Simulation summary

At the PBE level, MoNb (space group Imma) shows a Poisson's ratio (Hill average) of 0.332, a longitudinal speed of sound in a polycrystal of 5.898 km/s, a transverse speed of sound in a polycrystal of 2.956 km/s and an elastic Debye temperature of 385.1 K. As measured, Nb0.5Mo0.5 (alloy, bcc, Im-3m) has a Debye temperature of 380 K (calorimetric). At the PBEsol level, Zr2PbBaO6 (space group Fm-3m) shows a Poisson's ratio (Hill average) of 0.271, a longitudinal speed of sound in a polycrystal of 6.313 km/s, a transverse speed of sound in a polycrystal of 3.540 km/s and an elastic Debye temperature of 482.0 K. At the LDA level, zinc-blende gallium(III) arsenide (space group F-43m) shows a Poisson's ratio (Hill average) of 0.255, a Vickers hardness (empirical estimate) of 6.707 GPa, a longitudinal speed of sound in a polycrystal of 5.012 km/s, a transverse speed of sound in a polycrystal of 2.874 km/s and an elastic Debye temperature of 337.5 K. In experiments on it, the Poisson's ratio is 0.24, the microindentation hardness is 7.5 GPa, the longitudinal speed of sound is 5.15 km/s (acoustic velocity for backward Brillouin scattering), the transverse speed of sound is 3.35 km/s (single crystal, 300 K, piezoelectrically active shear mode) and the Debye temperature is 344 K (0 K). According to PBEsol, NbN (space group Fm-3m) (on the lattice of ZrN) has a Poisson's ratio (Hill average) of 0.291, a longitudinal speed of sound in a polycrystal of 6.460 km/s, a transverse speed of sound in a polycrystal of 3.506 km/s and an elastic Debye temperature of 511.5 K. Experimentally, unstrained NbN (Fm-3m) has a Poisson's ratio of 0.26 (sound velocity) and a Debye temperature of 363 K (calorimetric, heat capacity). Experimentally, unstrained NbN (hexagonal epsilon-NbN, P63/mmc) has a longitudinal speed of sound of 8.77 km/s (ceramic, 300 K, ultrasonic interferometry) and a transverse speed of sound of 4.91 km/s (ceramic, 300 K, ultrasonic interferometry). At the PBEsol level, α-Sn (space group Fd-3m) shows a Poisson's ratio (Hill average) of 0.277, a Vickers hardness (empirical estimate) of 3.339 GPa, a longitudinal speed of sound in a polycrystal of 3.560 km/s, a transverse speed of sound in a polycrystal of 1.976 km/s and an elastic Debye temperature of 200.7 K. In the lab, it shows a Debye temperature of 210 K (gray). In the lab, Sn (I41/amd) shows a Poisson's ratio of 0.33 (293 K, annealed) and a longitudinal speed of sound of 3300 m/s, or 3.3 km/s (293 K). In the lab, Sn (body-centred tetragonal, I41/amd) shows a Knoop hardness of 7 kgf/mm², or 0.069 GPa. In the lab, Sn (β-Sn (white), I41/amd) shows a transverse speed of sound of 1650 m/s (293 K). At the r2SCAN level, NbO (niobium monoxide) (space group Pm-3m) shows a Poisson's ratio (Hill average) of 0.246, a longitudinal speed of sound in a polycrystal of 8.081 km/s, a transverse speed of sound in a polycrystal of 4.692 km/s and an elastic Debye temperature of 667.7 K. In experiments on it, the Debye temperature is 657 K (ordered defect NaCl, calorimetric, extrapolated to 0 K). According to PBEsol, Ag3Ni (space group Pm-3m) (on the lattice of PtAg3) has a Poisson's ratio (Hill average) of 0.369, a longitudinal speed of sound in a polycrystal of 3.586 km/s, a transverse speed of sound in a polycrystal of 1.634 km/s and an elastic Debye temperature of 217.2 K. According to PBE, cubic barium fluoride (space group Fm-3m) has a Poisson's ratio (Hill average) of 0.307, a longitudinal speed of sound in a polycrystal of 4.256 km/s, a transverse speed of sound in a polycrystal of 2.244 km/s and an elastic Debye temperature of 272.7 K. Experimentally, it has a Poisson's ratio of 0.31 (fluorite), a longitudinal speed of sound of 4.35 km/s (fluorite, polycrystal), a transverse speed of sound of 2.28 km/s (fluorite, polycrystal) and a Debye temperature of 282 K (from elastic constants, ultrasonic elastic constants at low temperature). According to PBE, PbSnO3 (lead metastannate) (space group Pm-3m) (at 20 GPa) has a Poisson's ratio (Hill average) of 0.303, a longitudinal speed of sound in a polycrystal of 6.208 km/s, a transverse speed of sound in a polycrystal of 3.301 km/s and an elastic Debye temperature of 471.8 K. At the r2SCAN level, ZnTe (space group F-43m) shows a Poisson's ratio (Hill average) of 0.278, a longitudinal speed of sound in a polycrystal of 3.861 km/s, a transverse speed of sound in a polycrystal of 2.140 km/s and an elastic Debye temperature of 232.9 K. As measured, it has a Poisson's ratio of 0.3, a longitudinal speed of sound of 3.8 km/s (298 K) and a Debye temperature of 223.2 K (0 K value from elastic constants). According to r2SCAN+rVV10, diamond cubic Si (space group Fd-3m) has a Poisson's ratio (Hill average) of 0.216, a Vickers hardness (empirical estimate) of 10.41 GPa, a longitudinal speed of sound in a polycrystal of 9.047 km/s, a transverse speed of sound in a polycrystal of 5.443 km/s and an elastic Debye temperature of 659.9 K. As measured, Si (Fd-3m) has a Poisson's ratio of 0.22 (polycrystal, polysilicon), a Vickers hardness of 11.7 GPa (175 g load), a longitudinal speed of sound of 8.43 km/s (approximate), a transverse speed of sound of 5.34 km/s and a Debye temperature of 650 K (diamond). At the r2SCAN level, Co (cobalt) (space group Fd-3m) shows a Poisson's ratio (Hill average) of 0.305, a longitudinal speed of sound in a polycrystal of 6.053 km/s, a transverse speed of sound in a polycrystal of 3.206 km/s and an elastic Debye temperature of 476.2 K. In the lab, Co (P63/mmc) shows a transverse speed of sound of 3000 m/s, or 3 km/s. In the lab, Co (hcp, P63/mmc) shows a longitudinal speed of sound of 5730 m/s (293 K). In the lab, Co (phase not stated) shows a Poisson's ratio of 0.31 (polycrystal, derived from measured elastic moduli) and a Debye temperature of 385 K (100 to 300 K, calorimetric, chosen to fit specific heat at 100-300 K). According to BLYP, Rb2PbCl6 (space group Fm-3m) has a Poisson's ratio (Hill average) of 0.319, a longitudinal speed of sound in a polycrystal of 2.002 km/s, a transverse speed of sound in a polycrystal of 1.033 km/s and an elastic Debye temperature of 105.5 K. According to r2SCAN, Co2Zr (space group Fd-3m) has a Poisson's ratio (Hill average) of 0.296, a longitudinal speed of sound in a polycrystal of 6.168 km/s, a transverse speed of sound in a polycrystal of 3.319 km/s and an elastic Debye temperature of 465.2 K. Experimentally, it has a Debye temperature of 420 K (from elastic constants). According to r2SCAN, half-Heusler SnPdHf has a Poisson's ratio (Hill average) of 0.296, a longitudinal speed of sound in a polycrystal of 4.580 km/s, a transverse speed of sound in a polycrystal of 2.467 km/s and an elastic Debye temperature of 296.8 K. At the rSCAN level, AlSb (space group F-43m) shows a Poisson's ratio (Hill average) of 0.254, a Vickers hardness (empirical estimate) of 4.965 GPa, a longitudinal speed of sound in a polycrystal of 4.866 km/s, a transverse speed of sound in a polycrystal of 2.796 km/s and an elastic Debye temperature of 299.7 K. As measured, it has a Poisson's ratio of 0.26 (polycrystal, 298 K), a Knoop hardness of 4 GPa, a longitudinal speed of sound of 4.85 km/s (298 K), a transverse speed of sound of 2.84 km/s and a Debye temperature of 295.4 K (zincblende, from elastic constants, referred to 0 K). At the PBE level, rock-salt rubidium hydride shows a Poisson's ratio (Hill average) of 0.196, a longitudinal speed of sound in a polycrystal of 2.909 km/s, a transverse speed of sound in a polycrystal of 1.789 km/s and an elastic Debye temperature of 194.1 K. At the PBE level, ZrC (zirconium monocarbide) (space group Fm-3m) (on the lattice of TaC) shows a Poisson's ratio (Hill average) of 0.258, a longitudinal speed of sound in a polycrystal of 9.462 km/s, a transverse speed of sound in a polycrystal of 5.406 km/s and an elastic Debye temperature of 798.6 K. As measured, unstrained ZrC (NaCl type, Fm-3m) has a Debye temperature of 649 K (calorimetric). As measured, unstrained ZrC (face-centred cubic, Fm-3m) has a Poisson's ratio of 0.2. According to RPBE+D3, zinc-blende gallium bismuthide (space group F-43m) has a Poisson's ratio (Hill average) of 0.277, a longitudinal speed of sound in a polycrystal of 3.055 km/s, a transverse speed of sound in a polycrystal of 1.697 km/s and an elastic Debye temperature of 175.3 K. At the r2SCAN level, Al4Sb3P (space group P-43m) shows a Poisson's ratio (Hill average) of 0.261, a Vickers hardness (empirical estimate) of 5.371 GPa, a longitudinal speed of sound in a polycrystal of 5.327 km/s, a transverse speed of sound in a polycrystal of 3.030 km/s and an elastic Debye temperature of 334.2 K. According to r2SCAN, AlPO4 (space group I-4) (remark: doubtful) has a Poisson's ratio (Hill average) of 0.102, a longitudinal speed of sound in a polycrystal of 4.863 km/s, a transverse speed of sound in a polycrystal of 3.237 km/s and an elastic Debye temperature of 423.9 K. Experimentally, AlPO4 (α-quartz type, P3121) has a Poisson's ratio of 0.09 (298 K, Hill average from single-crystal constants, ultrasonic pulse), a longitudinal speed of sound of 5.29 km/s (298 K, Hill average from single-crystal constants, ultrasonic pulse), a transverse speed of sound of 3.55 km/s (298 K, Hill average from single-crystal constants, ultrasonic pulse) and a Debye temperature of 492.5 K (298 K, from elastic constants, ultrasonic pulse). At the PBEsol level, zinc-blende BeSe (space group F-43m) shows a Poisson's ratio (Hill average) of 0.224, a longitudinal speed of sound in a polycrystal of 5.911 km/s, a transverse speed of sound in a polycrystal of 3.524 km/s and an elastic Debye temperature of 452.4 K. At the PBEsol level, ordered Hf0.75Zr0.25C (space group Pm-3m) (on the lattice of Hf3TaC4) shows a Poisson's ratio (Hill average) of 0.218, a longitudinal speed of sound in a polycrystal of 6.935 km/s, a transverse speed of sound in a polycrystal of 4.166 km/s and an elastic Debye temperature of 602.1 K. At the LDA level, cubic barium titanium oxide shows a Poisson's ratio (Hill average) of 0.235, a longitudinal speed of sound in a polycrystal of 7.579 km/s, a transverse speed of sound in a polycrystal of 4.459 km/s and an elastic Debye temperature of 636.6 K. Measurements on BaTiO3 (P4mm) find a longitudinal speed of sound of 5.47 km/s (ceramic, poled, along poling axis) and a transverse speed of sound of 3160 m/s, or 3.16 km/s (298 K, poled ceramic, constant D). Measurements on BaTiO3 (tetragonal, P4mm) find a Poisson's ratio of 0.332 (polycrystal, 293 K, isotropic average from single-crystal data). At the r2SCAN level, AlY3P4 (space group Pm-3m) shows a Poisson's ratio (Hill average) of 0.234, a longitudinal speed of sound in a polycrystal of 6.409 km/s, a transverse speed of sound in a polycrystal of 3.776 km/s and an elastic Debye temperature of 445.8 K. According to PBE, Cu3Au-type Ag3Au has a Poisson's ratio (Hill average) of 0.365, a longitudinal speed of sound in a polycrystal of 3.520 km/s, a transverse speed of sound in a polycrystal of 1.624 km/s and an elastic Debye temperature of 208.1 K. At the PBEsol level, Al4CaMgO8 (space group F-43m) shows a Poisson's ratio (Hill average) of 0.334, a longitudinal speed of sound in a polycrystal of 8.758 km/s, a transverse speed of sound in a polycrystal of 4.372 km/s and an elastic Debye temperature of 673.8 K. At the PBEsol level, rock-salt nickel hydride shows a Poisson's ratio (Hill average) of 0.345, a longitudinal speed of sound in a polycrystal of 6.418 km/s, a transverse speed of sound in a polycrystal of 3.125 km/s and an elastic Debye temperature of 569.8 K. In experiments on it, the Debye temperature is 366 K. According to rVV10, cubic strontium titanium oxide (space group Pm-3m) (at 4.5 GPa) has a Poisson's ratio (Hill average) of 0.247, a longitudinal speed of sound in a polycrystal of 8.305 km/s, a transverse speed of sound in a polycrystal of 4.813 km/s and an elastic Debye temperature of 695.0 K. In experiments on SrTiO3 (Pm-3m) at ambient pressure, the Poisson's ratio is 0.23. In experiments on SrTiO3 (perovskite structure, Pm-3m) at ambient pressure, the transverse speed of sound is 4.78 km/s (polycrystal). In experiments on SrTiO3 (perovskite, cubic, Pm-3m) at ambient pressure, the longitudinal speed of sound is 8.029 km/s (298 K, Hill average of single-crystal constants, ultrasonic pulse) and the Debye temperature is 689.6 K (298 K, from elastic constants, Hill average of single-crystal constants, ultrasonic pulse). According to PBEsol, ZnWO4 (zinc tungstate) (space group F-43m) (on the lattice of ZnTeO4) has a Poisson's ratio (Hill average) of 0.409, a longitudinal speed of sound in a polycrystal of 4.863 km/s, a transverse speed of sound in a polycrystal of 1.909 km/s and an elastic Debye temperature of 216.7 K. At the r2SCAN level, KI (space group Fm-3m) shows a Poisson's ratio (Hill average) of 0.277. Experiment gives it a Poisson's ratio of 0.3. According to PBEsol, rock-salt potassium hydride has a Poisson's ratio (Hill average) of 0.199, a longitudinal speed of sound in a polycrystal of 4.432 km/s, a transverse speed of sound in a polycrystal of 2.716 km/s and an elastic Debye temperature of 318.5 K.